First-principles data

formula  space group  case  method  atomic volume [Å³/atom]  expt.
hexagonal close-packed iridium  -  -  RPBE  15  Ir (Fm-3m): volume 14.15 Å³/atom (diffraction)
GeSiN2O  No. 8  uniaxial [100] strain of -3%  PET-OMat-S (machine-learned potential)  13  -
SrMgH4  Cmc21  -  SevenNet-l3i5 (machine-learned potential)  13  -
demicheleite-(Br) (bismuth sulfobromide)  No. 62  +3% (100) biaxial strain  PBE+D3  29  unstrained BiSBr (Pnma): volume 26.00 Å³/atom (diffraction)
Al2PAs  R3m  -3% uniaxial strain along [0001]  r2SCAN  21  -
GeSi2N4  No. 9  -1% (001) biaxial strain  PBEsol  10  -
SiC7  No. 215  -  Tersoff (force field)  7  -
ordered Mo0.5W0.5O3  No. 123  +1.5% (001) biaxial strain  PET-OMat-S (machine-learned potential)  15  -
Li2Ca2Mg2O5  P-3m1  -  MACE-MPA-0 (machine-learned potential)  11  -
In6Se7  P21/m  -2% uniaxial strain along [100]  PBE  27  unstrained In6Se7 (P21): volume 25.55 Å³/atom (diffraction)
SnMo2HfS8  No. 12  -  PBE  22  -
TiPtIr2Si4  Pm  +3% uniaxial strain along [001]  PET-MAD-S 1.6 (machine-learned potential)  15  -
BiCuO2  No. 71  -2.25% (010) biaxial strain  LAK  17  -
ordered Hg0.8Zn0.2Te  No. 119  +0.75% (110) biaxial strain  PET-OMAD-S (machine-learned potential)  33  -
rock-salt cesium fluoride  -  -  rSCAN  27  volume 27.11 Å³/atom (diffraction)
BiSr  No. 63  at 3 GPa  PBEsol  33  -
ordered Sc0.5In0.5N  No. 166  -  r2SCAN  12  -
orthorhombic germanium monosulfide  -  -1.5% (100) biaxial strain  rev-vdW-DF2  20  unstrained GeS (Pnma): volume 20.54 Å³/atom (diffraction)
NiAs-type chromium antimonide  -  -  PET-OMat-S (machine-learned potential)  21  volume 19.88 Å³/atom (diffraction)
PbHfSr2O6  No. 225  at 5 GPa  PBE  14  -
ZrTi2VSi4  Pmm2  -  PBE  16  -
HfAl2CaO6  No. 51  33% unlike-species pairs, Pmma ordering  SevenNet-0 (machine-learned potential)  10  -
HfSi3O8  No. 71  -  MACE-MPA-0 (machine-learned potential)  9  -
Mn12SmErAs7  No. 174  -  PBE  15  -
cubic PbTiO3  Pm-3m  started as Pm-3m  PBEsol  12  PbTiO3 (P4mm): volume 12.63 Å³/atom (diffraction)
In2PSb  R3m  +1.5% uniaxial strain along [0001]  CHGNet 0.3.0 (machine-learned potential)  31  -
ordered NiGe0.5Si0.5  No. 31  uniaxial [100] strain of +1.5%  PBE  13  -
ordered AlTe0.5Se0.25S0.25  No. 156  +1.5% (0001) biaxial strain  PBE+D3  28  -
Pb8SeTe7  C2/m  -0.8% uniaxial strain along [010]  GFN1-xTB (tight binding)  29  -
Al2Cu3Ni3  No. 115  -1% (110) biaxial strain  PBEsol  11  -
Ge5O6  No. 14  -  rev-vdW-DF2  14  -
PtZrS4  No. 10  -0.8% (100) biaxial strain  PBE+D3(BJ)  19  -